Compound  Space group  Functional  Bulk elastic modulus [GPa]  measured
orthorhombic Rb3AgPb4  Pmmn, #59  r2SCAN  14  -
monoclinic V3Sb4  C2/m, #12  r2SCAN+rVV10  84  -
C11b NbSi2  -  r2SCAN  180  NbSi2 (P6222): bulk modulus = 191.5 GPa (single crystal, resonant ultrasound spectroscopy)
ZnAl2O4 spinel  Fd-3m  r2SCAN  213  bulk modulus = 201.7 GPa